First-principles data

Crystal	Symmetry	Case	Method	Remark	Mean atomic volume [A^3/atom]	experiment
LiVO2	R-3m	-	PET-OMat-S (machine-learned potential)	doubtful: it relaxed to a cell whose proportions differ from the given one's by over 8%	9	-
CaSrSTe	R3m	-	optPBE-vdW	-	30	-
alpha-rhombohedral B	-	-1.5% uniaxial strain parallel to [11-20]	DFT-PBEsol	-	7	unstrained B (R-3m): volume = 7.32 Å³/atom (diffraction)
ScGe	P21/m	-	r2SCAN+SOC	-	19	-
Al2BPAs2	P3m1	(0001) biaxial strain, ε = +0.5%	DFT (r2SCAN)	-	19	-
TiCr3	Immm	-	SevenNet-0 (machine-learned potential)	doubtful: it relaxed to a cell whose proportions differ from the given one's by over 8%	13	-
TiWZn4	F-43m	-	DFT (r2SCAN)	-	14	-
TlAlPAs	R3m	-	MS-PBEl	-	25	-
Mg2CdZn2O5	I-4m2	-	optB86b-vdW	-	13	-
CdN6	C2	at p = 15 GPa	rev-vdW-DF2	-	11	-
Mo2IrCu	Fmmm	-	r2SCAN+SOC	-	14	-
Al5NAsP2Sb	Cm	-	hybrid DFT (HSE06)	-	20	-
HgZn7S6Te2	P3m1	(0001) biaxial strain, ε = +1%	DFT (r2SCAN)	-	23	-
W4TiC5	P-6m2	-	DFT (r2SCAN)	-	10	-
beta-ZrSi	-	-	DFT (LDA)	-	17	volume = 17.49 Å³/atom (diffraction)
Ag2ZnPbS4	I-4	-	DFT (r2SCAN)	-	24	-
Ir2Cu5	C2/m	-	PET-OMAD-S (machine-learned potential)	-	12	-
YFe2SiP	I4mm	-	r2SCAN+rVV10	-	14	-
B3N2P	C222	-	DFT-PBEsol	-	8	-
MoVC2	P6_3/mmc	-	DFT (LDA)	-	9	-
CoNiCu	Imm2	-	DFT (r2SCAN)	-	11	-
cubic NbC	-	-	SevenNet-0 (machine-learned potential)	-	11	volume = 11.16 Å³/atom (diffraction)
L21 Fe2GaV	-	-	r2SCAN+SOC	-	11	-
Cu2Al2SeSTe2	C2	-	PET-OMat-S (machine-learned potential)	-	24	-
AuInSSe	I2_12_12_1	-	DFT-PBEsol	-	25	-
L12 TaIr3	-	at p = 4 GPa	rMS-RPBEl	-	14	TaIr3 (Pm-3m) at ambient pressure: volume = 14.67 Å³/atom (diffraction)
ScLuTe3	Cmc2_1	-	r2SCAN+rVV10	-	32	-
Li3PO4	I-42m	-	hybrid DFT (HSE06)	-	10	Li3PO4 (Pnma): volume = 9.93 Å³/atom (diffraction)
BaMgCO3F2	P6_3/m	-	r2SCAN+D4	-	12	-
Zr2Bi	I4/mmm	-	rMS-RPBEl	-	24	-
Sc2LiGa3	P3m1	-	PET-MAD-S 1.6 (machine-learned potential)	-	18	-
3R-AgGaO2	-	+2% uniaxial strain parallel to [11-20]	DFT (r2SCAN)	-	12	unstrained AgGaO2 (Pna21): volume = 13.59 Å³/atom (293 K, diffraction)